Computed values

* La2Te2S (Pnma): HSE06 calculated least direct gap 0.68 eV, calculated band gap with spin-orbit coupling 0.45 eV
* Sr3La4O9 (Cc): HSE06 calculated least direct gap 5.33 eV
* LiGeSbSe3 (P2_1/c): r2SCAN+rVV10 calculated least direct gap 0.48 eV
* BiSc3O6 (R-3): HSE06 calculated least direct gap 3.72 eV, calculated band gap with spin-orbit coupling 3.27 eV
* Ge2Te3 (C2/m): HSE06 calculated least direct gap 1.32 eV, calculated band gap with spin-orbit coupling 1.11 eV
* B1 barium oxide: HSE06 calculated least direct gap 3.30 eV, calculated band gap with spin-orbit coupling 3.26 eV, density 6.02 g/cm³, energy above competing phases -498 meV/atom; vs measured: smallest direct gap = 3.98 eV (NaCl type, single crystal, 2 K, direct gap at X point), band gap = 3.8 eV, density = 5.992 g/cm³ (rock salt, 298 K, X-ray density)
* ilmenite silver antimonate (R-3): HSE06 calculated least direct gap 1.83 eV; vs measured: AgSbO3 (Fd-3m): band gap = 2.3 eV (powder, spectroscopic ellipsometry)
* BaSi(PO4)2 (C2/m): HSE06 calculated least direct gap 7.47 eV
* Zn2NCl (Pna21): HSE06 calculated least direct gap 3.61 eV; vs measured: band gap = 3.21 eV
* Li4Ca3Si2N6 (C2/m): HSE06 calculated least direct gap 3.60 eV
* NaCaAlF6 (P-31c): HSE06 calculated least direct gap 9.61 eV
* Tl2HgSiSe4 (I-42m): HSE06 calculated least direct gap 1.33 eV, calculated band gap with spin-orbit coupling 1.11 eV
* Ag2InAlSe4 (I-4): HSE06+D3 calculated least direct gap 1.70 eV, calculated band gap with spin-orbit coupling 1.64 eV, density 5.53 g/cm³, energy above competing phases 0 meV/atom
* Ba2PrSbO6 (R-3): HSE06 (remark: 4f levels left out) calculated least direct gap 5.81 eV
* Ag2Cd3Cl8 (C2/m): HSE06 calculated least direct gap 3.91 eV
* rock salt magnesium selenide (Fm-3m): HSE06 calculated least direct gap 3.59 eV, calculated band gap with spin-orbit coupling 2.52 eV; vs measured: MgSe (zinc blende, F-43m): band gap = 4.05 eV (300 K); MgSe (zincblende, F-43m): band gap = 4.0 eV
* Li2Si3O7 (lithium trisilicate) (Pbcm): HSE06 calculated least direct gap 7.27 eV
* GdLu3O6 (Ibca): HSE06 calculated least direct gap 5.15 eV, calculated band gap with spin-orbit coupling 5.04 eV
* ZnBeGe2N4 (Pc): HSE06 calculated least direct gap 4.04 eV, calculated band gap with spin-orbit coupling 4.04 eV, density 5.60 g/cm³, energy above competing phases 26 meV/atom
* SrCu2GeSe4 (Ama2): HSE06 calculated least direct gap 1.86 eV
* BaSrZrSnO6 (F-43m): HSE06 calculated least direct gap 6.11 eV, calculated band gap with spin-orbit coupling 6.11 eV
* Cu8AuGa7O16 (P1): HSE06 calculated least direct gap 0.69 eV
* Bi3InTe6 (R3m): HSE06+D3 calculated least direct gap 0.76 eV, calculated band gap with spin-orbit coupling 0.00 eV, density 7.92 g/cm³, energy above competing phases 7 meV/atom
* Ca2Bi2O5 (P-1): HSE06 calculated least direct gap 3.85 eV, calculated band gap with spin-orbit coupling 3.68 eV